Computed values

PdNi₂ (No. 194) by MEAM (force field) (remark: without LO-TO splitting) -> highest zone-center phonon 285 cm-1
delta-tungsten mononitride by DFT (PBEsol) -> volume 10.0 Å³/atom [experimental value: volume 10.23 Å³/atom (diffraction)]
RbCr₂F₇ (No. 10) by r2SCAN meta-GGA -> magnetic moment 0.00 μB/atom
Bi3As5O12 (P1) by PBE+D3(BJ) (remark: doubtful) -> hole mass (harmonic mean over directions) 3.229 m_e
ScBiAl2O6 (R3), +3% biaxial strain in the (0001) plane by DFT (PBE) -> lattice constant a 5.431 Å, lattice constant c 13.15 Å, density 5.991 g/cm³, mean distance to the nearest neighbour 2.004 Å, shortest distance from O to its first shell of neighbours 1.920 Å, longest distance from O to its first shell of neighbours 2.386 Å
BaO (P4/nmm) by DFT (PBE) -> density 5.846 g/cm³, mean distance to the nearest neighbour 2.583 Å, lattice constant a 4.706 Å, lattice constant c 3.933 Å, shortest distance from Ba to another atom 2.583 Å [experimental value: BaO (Fm-3m): density 5.992 g/cm³]
Fe₅Co₄Pd (No. 123) by r2SCAN meta-GGA -> magnetic moment 2.29 μB/atom
CoNi2Si6 (I4/mmm), -0.5% biaxial strain in the (110) plane by DFT-LDA -> calculated band gap 0.00 eV
titanium aluminum carbide 312 MAX phase by DFT (PBEsol) -> volume 12.4 Å³/atom
Cu₂InGaSe₄ (No. 82), +4.5% shear, axes [001] and [100] by HSE06 hybrid DFT (remark: doubtful: it includes the strain energy of another functional's geometry) -> energy relative to the unstrained cell 5.583 meV/atom
high quartz (silicon dioxide), (10-10) biaxial strain, ε = +1.5% by Tersoff (force field) -> volume 14.5 Å³/atom [experimental value: unstrained SiO2 (P6222): volume 13.23 Å³/atom (diffraction)]
ordered Ge₀.₉Si₀.₁ (No. 119) by GFN1-xTB (tight binding) -> volume 24.1 Å³/atom
BaHfO₂S (No. 123), under 3 GPa by DFT (PBE) -> shear modulus (Hill average) 74.94 GPa, Young's modulus (Hill average) 188.0 GPa, elastic constant C11 284.2 GPa, elastic constant C12 120.8 GPa, elastic constant C13 39.73 GPa
NbMnB₄ (No. 47) by DFT (PBEsol) -> longest distance from Mn to its first shell of neighbours 2.350 Å
FeCoPtPd (No. 47) by MACE-MPA-0 (machine-learned potential) -> shear modulus (Hill average) 93.00 GPa, Young's modulus (Hill average) 241.1 GPa, Poisson's ratio (Hill average) 0.296, longitudinal speed of sound in a polycrystal 5.064 km/s, transverse speed of sound in a polycrystal 2.725 km/s, elastic Debye temperature 377.6 K
InLiO (P4/mmm), +1.5% biaxial strain in the (110) plane by WC -> calculated band gap 0.00 eV
TiWO4 (I-4m2), -2.25% biaxial strain in the (001) plane by r2SCAN+rVV10 -> density of states within about 0.2 eV of the Fermi level 0.247 states/eV per atom
ordered Si₀.₅Sn₀.₅ (No. 8), (001) biaxial strain, ε = -1.5% by r2SCAN meta-GGA -> volume 26.4 Å³/atom
Pb6CdZnSe8 (P2/m) by DFT (PBE) -> formation energy -0.51 eV/atom
WMo₂Si₆ (No. 21), -0.8% [001] uniaxial strain by PBE0 -> calculated smallest direct gap 1.721 eV
ordered PdGe₀.₄Si₀.₆ (No. 12) by MACE-MPA-0 (machine-learned potential) (remark: without LO-TO splitting) -> highest zone-center phonon 352 cm-1
SnReSSe3 (P3m1) by PBE+D3(BJ) -> volume 21.6 Å³/atom
alpha-Ga2O3 (R-3c), +2% biaxial strain in the (0001) plane by GW (G₀W₀@PBE) -> calculated smallest direct gap 4.154 eV [experimental value: unstrained Ga2O3 (α (corundum), R-3c): smallest direct gap 5.3 eV]
BaMnIn₄O₈ (No. 44) by PBE+U -> lattice constant a 8.301 Å, lattice constant b 9.946 Å, lattice constant c 5.599 Å
BiSb3S6, sheet, +2% uniaxial strain in its plane, at right angles to a shortest lattice vector, other dimensions held by PET-MAD-S 1.6 (machine-learned potential) -> energy relative to the unstrained cell 0.569 meV/atom, uniaxial stress, positive in tension 0.214 N/m
MoO3, sheet by HSE06@PBE -> ionization potential 9.60 eV
Sr₂V₃Ir (No. 194) by DFT (PBE) -> lattice constant a 5.957 Å, lattice constant c 9.230 Å
Sr₂RuNbO₆ (No. 123) by HSE06 hybrid DFT -> magnetic moment 0.11 μB/atom
BiSbS3 (C2) by r2SCAN meta-GGA -> calculated smallest direct gap 1.843 eV
CoAu₂InSb (No. 156) by r2SCAN meta-GGA -> density of states within about 0.2 eV of the Fermi level 0.633 states/eV per atom, spin polarisation near the Fermi level -47.52 %, largest spin moment on one atom 2.046 μB
RbNa2MnO3 (Pnma) by PBE+U -> magnetic moment 0.57 μB/atom
Ti2IrCu (P4/mmm) by MACE-MPA-0 (machine-learned potential) -> shear modulus (Hill average) 29.82 GPa, Young's modulus (Hill average) 84.05 GPa, elastic constant C11 176.2 GPa, elastic constant C12 157.3 GPa, elastic constant C13 152.6 GPa, elastic constant C33 150.4 GPa